Computed values

Ni-Zn-Al compound Ni3ZnAl2 (P4/mmm); MACE-MPA-0 (machine-learned potential); cell volume per atom 12.1 Å^3/atom
1T-SnSe2 (P-3m1), uniaxial strain ε = +2% along [0001]; r²SCAN+D3(BJ); cell volume per atom 26.7 Å^3/atom; vs observed: unstrained SnSe2 (P-3m1): volume 25.74 Å³/atom (diffraction)
C1 N1 Nb2 (Cmc21); PET-OMAD-S (machine-learned potential); cell volume per atom 11.0 Å^3/atom
Mg2ZnO3 (magnesium zinc oxide) (Immm); DFT (PBEsol); cell volume per atom 9.5 Å^3/atom
MoO2 (molybdenum oxide) (Fm-3m); SevenNet-l3i5 (machine-learned potential); cell volume per atom 10.8 Å^3/atom; vs observed: MoO2 (P21/c): volume 10.96 Å³/atom (diffraction)
Lu3CuO6 (lutetium copper oxide) (P-1), uniaxial strain ε = +3% along [100]; DFT (PBEsol); cell volume per atom 12.2 Å^3/atom
C1 O3 Sr1 (R3m), uniaxial strain ε = +1.5% along [0001]; BEEF-vdW; cell volume per atom 13.9 Å^3/atom; vs observed: unstrained C1 O3 Sr1 (Pnma): volume 12.95 Å³/atom (diffraction)
Al1 As1 Se1 Si1 (P3m1), uniaxial strain ε = +1% along [11-20]; rVV10; cell volume per atom 24.7 Å^3/atom
D022 NbPd3; hybrid DFT (HSE06); cell volume per atom 15.1 Å^3/atom; vs observed: volume 15.01 Å³/atom (diffraction)
MgZnO2 (magnesium zinc oxide) (I41/amd), uniaxial strain ε = -0.8% along [001]; PET-MAD-S 1.6 (machine-learned potential); cell volume per atom 9.5 Å^3/atom
La-Rh compound La2Rh (R-3m); DFT (r2SCAN) (remark: doubtful: it relaxed to a cell whose proportions differ from the given one's by over 8%); cell volume per atom 32.2 Å^3/atom
TiMnRhGe (titanium manganese rhodium germanide) (F-43m); LAK; cell volume per atom 13.6 Å^3/atom